Q: What does PBEsol give for Fe2CoNi in Pmmm, #47?
A: The magnetization M is 1.77 μ_B/atom.

Q: What does MACE-MPA-0 (machine-learned potential) give for Ba2CaTi3O9 in P4/mmm, #123?
A: The ΔHf is -3.22 eV per atom.

Task: estimate the r²SCAN result for NiZnSn2 in P-3m1, #164 (-2% (0001) biaxial strain).
Answer: cell volume per atom 18.5 Å^3/atom

Q: What does PBEsol0 give for Sc2O3 in R3m, #160?
A: The calculated energy band gap is 5.30 eV.
Measurements on Sc2O3 (Ia-3) find an optical gap of 5.65 eV (polycrystal, Tauc analysis of the UV absorption edge).

Task: estimate the vdW-DF result for Ag5PdSn2 in Pmm2.
Answer: ΔHf -0.04 eV per atom

Task: estimate the PBE result for Cu3Au-type MnPt3 (collinear AFM, moments changing sign from one (111) plane to the next).
Answer: calculated energy band gap 0.00 eV

Task: estimate the PBE+D3(BJ) result for SnMoS4 in P-6m2, #187.
Answer: cell volume per atom 19.4 Å^3/atom

Q: What does PBE+D3(BJ) give for ordered Cs0.5Rb0.5Cl in P4/mmm, #123 (remark: doubtful)?
A: The hole effective mass mh* harmonically averaged over directions is 1.411 m_0.

Q: What does r²SCAN give for ordered Mg0.5Zn0.5Te in R3m, #160?
A: The ΔHf is -0.79 eV per atom.

Q: What does LAK give for FePtPdNi in R3m, #160 (+2% (10-10) biaxial strain)?
A: The calculated energy band gap is 0.00 eV.

Q: What does PET-OMat-S (machine-learned potential) give for GaAlNAs in R3m, #160?
A: The cell volume per atom is 17.0 Å^3/atom.

Q: What does GLLB-SC give for orthorhombic GeSe (-0.8% (100) biaxial strain)?
A: The calculated direct gap Eg,dir is 1.309 eV.
As measured, unstrained GeSe (Pnma) has a smallest direct gap of 1.15 eV (single crystal, room-temperature absorption).

Q: What does PET-OMat-S (machine-learned potential) give for ScNi3 in Pm-3m, #221 (with the lattice vectors of ScPd3)?
A: The K0 is 34 GPa.

Task: estimate the PET-OMat-S (machine-learned potential) result for Fe3Pt3Pd2Ni4 in Pmm2, #25.
Answer: ΔHf -0.12 eV per atom

Q: What does PET-MAD-S 1.6 (machine-learned potential) give for Na3BaLuSe4 in P-43m, #215 ([001] axis strained uniaxially by +0.5%)?
A: The ΔE vs. the undeformed cell is 0.067 meV/atom and the axial stress under uniaxial loading (tensile positive) is 0.122 GPa.

Q: What does PBEsol give for PtNi3GeSi3 in Pm, #6 ((001) biaxial strain, ε∥ = +2%, ε⊥ = 0)?
A: The density of states within about 0.2 eV of the Fermi energy is 0.297 states/eV per atom, the ΔE vs. the undeformed cell is 12.73 meV/atom and the avg. in-plane stress (+ = tension) is 7.567 GPa.